Computed values

With HSE06, we obtain for tetragonal HfZr3C4 [I4/mmm, #139] a formation energy from the elements of -1.0 eV atom⁻¹.

With r²SCAN, we obtain for orthorhombic Y3C [Immm, #71] an average volume per atom of 26 Å³ per atom.

With PET-OMat-S (machine-learned potential), we obtain for tetragonal Pd2AuAl [P4/mmm, #123] (remark: without LO-TO splitting) a top zone-centre optical mode of 304 cm⁻¹.

Calculations on monoclinic In4Al2AsPSb4 [C2, #5] with MN12-SX yield a calculated minimum direct energy gap of 0.362 eV.

With r²SCAN, we obtain for monoclinic Sc4TiO8 [C2/m, #12] (-1.5% biaxial strain in the (010) plane) a longest O bond length in the first coordination shell of 2.370 Å and a strain component in the direction normal to (010) of 0.770 %.

With LDA+U, we obtain for tetragonal CsNaHgS2 [I-4m2, #119] (remark: doubtful) an ε(0) of 14.

Calculations on monoclinic BeCdHgS3 [Cm, #8] with PET-OMAD-S+D3(BJ) (machine-learned potential) yield an incompressibility of 73 GPa.

Calculations on ZrW2S5Se [Cm] (+2.25% biaxial strain in the (001) plane) with rVV10 yield a ⟨σ∥⟩ (tension positive) of 2.258 GPa.

Calculations on cubic Mg4SSe3 [Pm-3m, #221] (-0.8% uniaxial strain along [110]) with r²SCAN yield a lowest zone-center optical phonon frequency (negative if imaginary) of 77.60 cm⁻¹.

Calculations on monoclinic CaGe3S4 [Pm, #6] (+2.4% biaxial strain in the (010) plane, other dimensions held) with evGW0@r2SCAN yield a calculated VBM–CBM gap of 1.2 eV.

Calculations on tetragonal K2HgTe2 [I4/mmm, #139] with MACE-MPA-0 (machine-learned potential) (remark: doubtful: it relaxed to a cell whose proportions differ from the given one's by over 8%) yield a modulus of rigidity (Hill average) of 4.41 GPa, a VRH-averaged elastic modulus E of 11.36 GPa, a stiffness matrix element C11 of 23.85 GPa, a stiffness matrix element C12 of 14.97 GPa, a stiffness matrix element C13 of 2.12 GPa and a stiffness matrix element C33 of 9.23 GPa.

Calculations on C38-type MnGeAl with HSE12 yield an average volume per atom of 14 Å³ per atom. As measured, it has a volume of 15.15 Å³/atom (diffraction).

Calculations on famatinite-type In3GaAs4 with PBEsol yield a lowest zone-center optical phonon frequency (negative if imaginary) of 52.42 cm⁻¹, a directionally averaged lattice thermal conductivity κL at 300 K of 15.29 W/mK, a lattice thermal conductivity κ⊥ (normal to c) at 300 K of 15.58 W/mK, a c-axis component of the lattice thermal conductivity tensor at 300 K of 14.72 W/mK and an average lattice thermal conductivity of the isotopically pure crystal at 300 K of 15.32 W/mK. In the lab, Ga0.25In0.75As (alloy, F-43m) shows a thermal conductivity of 0.08 W/(cm K) (polycrystal, 300 K).

Calculations on monoclinic BaSeO3 [P2_1/m, #11] with PET-OMAD-S (machine-learned potential) yield an incompressibility of 46 GPa.

With MACE-MPA-0 (machine-learned potential), we obtain for rhombohedral Sr2AuO2Br [R-3m, #166] a stiffness matrix element C44 of 8.75 GPa, a Hill-averaged Poisson ratio of 0.350, a longitudinal wave velocity of the polycrystalline aggregate of 3.324 km s⁻¹, a vt (polycrystal) of 1.596 km s⁻¹ and a Debye temperature from elastic constants of 185.9 K.

With SevenNet-l3i5 (machine-learned potential), we obtain for monoclinic CaRuO4F [C2/m, #12] a formation energy from the elements of -1.7 eV atom⁻¹.

With DD-RSH-CAM, we obtain for RbAuICl [Cm] (on the lattice of KAuICl) a calculated VBM–CBM gap of 6.2 eV.

Calculations on monoclinic Ba4Tl3InBi4 [Cm, #8] with PBEsol yield a highest Gamma-point phonon wavenumber of the calculated cell of 111.9 cm⁻¹.

With r²SCAN, we obtain for orthorhombic LaYS3 [Cmcm, #63] a formation energy from the elements of -2.5 eV atom⁻¹.

With PBEsol, we obtain for rhombohedral Mg2SeTe [R-3m, #166] a formation energy from the elements of -1.0 eV atom⁻¹.

With r2SCAN+D3(BJ), we obtain for tetragonal BeMg3O4 [I-42m, #121] an average volume per atom of 10 Å³ per atom.

Calculations on trigonal HfZrTi2S8 [P3m1, #156] with HISS yield a calculated VBM–CBM gap of 1.4 eV.

With PBEsol, we obtain for TaVSn [Imma] (on the lattice of TaVAl) a bulk resistivity at room temperature of 56 μΩ-cm.

Calculations on rhombohedral Ga2BiAs [R3m, #160] with HSE06 yield an electronic DOS in a window of about ±0.2 eV centered on the Fermi energy of 0.035 states/eV per atom.